compound  symmetry  system  theory  volume [Å³/atom]  measured
Ga3BP3Bi  No. 38  -  DFT-r2SCAN  20.3  -
cristobalite-type PNO  No. 24  +1.6% strain applied along the [100] axis  DFT-r2SCAN  12.6  -
herzenbergite (SnS)  -  under 1.5 GPa pressure  DFT-r2SCAN  24.2  SnS (Pnma) at ambient pressure: volume = 24.54 Å³/atom (diffraction)
BaIn2  No. 194  -  DFT-PBEsol  31.5  -
Hf2ZrCN2  No. 156  -  DFT-PBEsol  11.9  -
In6NP2As3  No. 156  under biaxial strain of -1% in the (0001) plane  DFT-PBEsol  24.7  -
GaIn2Sb3  No. 156  -  PET-OMAD-S (machine-learned potential)  32.6  -
Mg2GeO4  No. 70  -  r²SCAN+D3(BJ)  11.0  Mg2GeO4 (Fd-3m): volume = 10.01 Å³/atom (diffraction)